formula & space group & system & measured & method & remark & result \\
\hline
SiSn & P-6m2 & - & - & GGA-PBEsol & - & stiffness matrix element C44 27.42 GPa; ν$_{VRH}$ 0.251; empirically estimated Vickers hardness 5.548 GPa; polycrystalline P-wave velocity 4.933 km/s; aggregate shear-wave velocity V$_S$ 2.844 km/s; Θ$_D$ (elastic) 314.1 K \\
PbHg$_2$SSe$_2$ & P-3m1, No. 164 & - & - & PET-OMAD-S (machine-learned potential) & - & stiffness matrix element C44 17.37 GPa \\
AlRuN$_2$ & R-3m, No. 166 & - & - & PET-MAD-S 1.6 (machine-learned potential) & - & stiffness matrix element C44 180.8 GPa; ν$_{VRH}$ 0.394 \\
Pr2ZnO4 & I4/mmm & - & - & CHGNet 0.3.0 (machine-learned potential) & - & stiffness matrix element C44 23.21 GPa; ν$_{VRH}$ 0.365; polycrystalline P-wave velocity 5.024 km/s; aggregate shear-wave velocity V$_S$ 2.318 km/s; Θ$_D$ (elastic) 318.1 K \\
purple gold (AuAl$_2$) & - & - & Debye temperature 297 K (CaF2 type, calorimetric, from 1.4-4.2 K heat capacity, low-temperature calorimetry) & PBEsol+D3(BJ) & - & stiffness matrix element C44 53.98 GPa; ν$_{VRH}$ 0.346; polycrystalline P-wave velocity 4.797 km/s; aggregate shear-wave velocity V$_S$ 2.327 km/s; Θ$_D$ (elastic) 299.4 K \\
RbCdSb & P4/nmm, No. 129 & - & - & GGA-PBEsol & - & stiffness matrix element C44 8.73 GPa; ν$_{VRH}$ 0.273; polycrystalline P-wave velocity 2.703 km/s; aggregate shear-wave velocity V$_S$ 1.510 km/s; Θ$_D$ (elastic) 155.8 K \\
wurtzite InN & P63mc & - & Vickers hardness 11.2 GPa, Debye temperature 660 K (wurtzite, calorimetric, calorimetry); InN (P63mc): C44 55 GPa (film, grazing-incidence inelastic x-ray scattering) & GGA-PBEsol & - & stiffness matrix element C44 48.19 GPa; ν$_{VRH}$ 0.323; empirically estimated Vickers hardness 8.196 GPa; polycrystalline P-wave velocity 5.481 km/s; aggregate shear-wave velocity V$_S$ 2.804 km/s; Θ$_D$ (elastic) 375.1 K \\
YAlO$_3$ & R-3, No. 148 & - & - & SevenNet-0 (machine-learned potential) & - & stiffness matrix element C44 71.92 GPa \\
Hf$_2$CrN$_3$ & P-3m1, No. 164 & - & - & PET-OMat-S (machine-learned potential) & not the ground state & stiffness matrix element C44 167.6 GPa; ν$_{VRH}$ 0.257; polycrystalline P-wave velocity 6.116 km/s; aggregate shear-wave velocity V$_S$ 3.498 km/s; Θ$_D$ (elastic) 526.4 K \\
CaCdAl & P-62m, No. 189 & - & - & MACE-MPA-0 (machine-learned potential) & - & stiffness matrix element C44 36.16 GPa \\
Nb$_4$Se$_3$ & R-3m, No. 166 & - & - & GFN1-xTB (tight binding) & - & stiffness matrix element C44 19.16 GPa; ν$_{VRH}$ 0.313; polycrystalline P-wave velocity 3.116 km/s; aggregate shear-wave velocity V$_S$ 1.625 km/s; Θ$_D$ (elastic) 204.1 K \\
TiSiC$_2$ & P3m1, No. 156 & - & - & PET-OMat-S (machine-learned potential) & - & stiffness matrix element C44 52.99 GPa; ν$_{VRH}$ 0.297; polycrystalline P-wave velocity 9.023 km/s; aggregate shear-wave velocity V$_S$ 4.851 km/s; Θ$_D$ (elastic) 706.7 K \\
Al$_2$NP & R3m, No. 160 & - & - & PET-OMAD-S (machine-learned potential) & - & stiffness matrix element C44 52.72 GPa \\
Tl$_2$Te$_5$ & I4/m, No. 87 & - & - & GGA-PBEsol & - & stiffness matrix element C44 6.12 GPa; polycrystalline P-wave velocity 2.125 km/s \\
ScSe & Fm-3m, No. 225 & using the ScS cell parameters & - & GGA-PBE & - & stiffness matrix element C44 23.73 GPa \\
Mg$_3$Ag$_2$Te$_4$ & P-43m, No. 215 & - & - & GGA-PBEsol & - & stiffness matrix element C44 13.65 GPa; ν$_{VRH}$ 0.382; polycrystalline P-wave velocity 3.365 km/s; aggregate shear-wave velocity V$_S$ 1.472 km/s; Θ$_D$ (elastic) 158.9 K \\
TiMoCu2 & P4mm & - & - & SevenNet-0 (machine-learned potential) & doubtful: it relaxed to a cell whose proportions differ from the given one's by over 8% & stiffness matrix element C44 51.76 GPa; ν$_{VRH}$ 0.394; polycrystalline P-wave velocity 5.434 km/s; aggregate shear-wave velocity V$_S$ 2.271 km/s; Θ$_D$ (elastic) 318.0 K \\
PtCuAl$_3$ & P3m1, No. 156 & - & - & PET-OMAD-S (machine-learned potential) & - & stiffness matrix element C44 59.05 GPa; ν$_{VRH}$ 0.278; polycrystalline P-wave velocity 5.249 km/s; aggregate shear-wave velocity V$_S$ 2.909 km/s; Θ$_D$ (elastic) 388.6 K \\
GaAlAsSb & P3m1 & - & - & GGA-PBE & - & stiffness matrix element C44 26.27 GPa \\
PtCu$_2$Co$_2$ & R3m, No. 160 & - & - & EAM (force field) & - & stiffness matrix element C44 45.56 GPa; ν$_{VRH}$ 0.350; polycrystalline P-wave velocity 4.247 km/s; aggregate shear-wave velocity V$_S$ 2.039 km/s; Θ$_D$ (elastic) 297.4 K \\
ZrTaNb$_4$N$_6$ & P3m1, No. 156 & - & - & PET-OMat-S (machine-learned potential) & - & stiffness matrix element C44 159.8 GPa \\
WAs & I4$_1$md, No. 109 & - & - & MACE-MPA-0 (machine-learned potential) & - & stiffness matrix element C44 77.37 GPa \\
InAl$_2$As$_2$P & P3m1, No. 156 & - & - & PET-OMAD-S (machine-learned potential) & - & stiffness matrix element C44 28.64 GPa; ν$_{VRH}$ 0.281; empirically estimated Vickers hardness 5.058 GPa; polycrystalline P-wave velocity 5.195 km/s; aggregate shear-wave velocity V$_S$ 2.865 km/s; Θ$_D$ (elastic) 330.9 K \\
CaZnO2 & I41/amd & - & - & MACE-MPA-0 (machine-learned potential) & - & stiffness matrix element C44 60.88 GPa; ν$_{VRH}$ 0.287; polycrystalline P-wave velocity 6.581 km/s; aggregate shear-wave velocity V$_S$ 3.598 km/s; Θ$_D$ (elastic) 518.7 K \\
MgZn$_3$Se$_4$ & R3m, No. 160 & - & - & SevenNet-0 (machine-learned potential) & - & stiffness matrix element C44 17.88 GPa \\
Cd$_3$Hg$_3$SSe$_5$ & P3m1, No. 156 & - & - & Stillinger-Weber (force field) & - & stiffness matrix element C44 22.97 GPa; ν$_{VRH}$ 0.296; polycrystalline P-wave velocity 3.579 km/s; aggregate shear-wave velocity V$_S$ 1.928 km/s; Θ$_D$ (elastic) 212.5 K \\
Pb$_2$AlNbO$_6$ & P4/mmm, No. 123 & - & - & MACE-MPA-0 (machine-learned potential) & - & stiffness matrix element C44 98.31 GPa \\
PbMgS$_2$ & R-3m, No. 166 & - & - & PET-MAD-S 1.6 (machine-learned potential) & - & stiffness matrix element C44 43.31 GPa; ν$_{VRH}$ 0.255; polycrystalline P-wave velocity 4.515 km/s; aggregate shear-wave velocity V$_S$ 2.588 km/s; Θ$_D$ (elastic) 305.1 K \\
fcc Cu & - & - & C44 75.4 GPa (single crystal, 298 K, adiabatic), Poisson's ratio 0.36 (298 K), longitudinal speed of sound 4.86 km/s (298 K, isotropic average from elastic moduli), transverse speed of sound 2270 m/s (298 K, rolled), Debye temperature 315 K (fcc) & LDA & - & stiffness matrix element C44 110.1 GPa; ν$_{VRH}$ 0.341; polycrystalline P-wave velocity 5.496 km/s; aggregate shear-wave velocity V$_S$ 2.697 km/s; Θ$_D$ (elastic) 407.5 K \\
L12 TaIr3 & Pm-3m & - & - & r²SCAN & - & stiffness matrix element C44 271.2 GPa; ν$_{VRH}$ 0.237; polycrystalline P-wave velocity 5.548 km/s; aggregate shear-wave velocity V$_S$ 3.257 km/s; Θ$_D$ (elastic) 436.9 K \\
Sn$_2$GeSiO$_8$ & I-4, No. 82 & - & - & SevenNet-l3i5+D3(BJ) (machine-learned potential) & - & stiffness matrix element C44 32.02 GPa; ν$_{VRH}$ 0.372; polycrystalline P-wave velocity 6.241 km/s; aggregate shear-wave velocity V$_S$ 2.816 km/s; Θ$_D$ (elastic) 435.2 K \\
K$_2$VNbO$_6$ & P4/mmm, No. 123 & - & - & SevenNet-0 (machine-learned potential) & - & stiffness matrix element C44 82.97 GPa; ν$_{VRH}$ 0.258; polycrystalline P-wave velocity 8.492 km/s; aggregate shear-wave velocity V$_S$ 4.852 km/s; Θ$_D$ (elastic) 691.8 K \\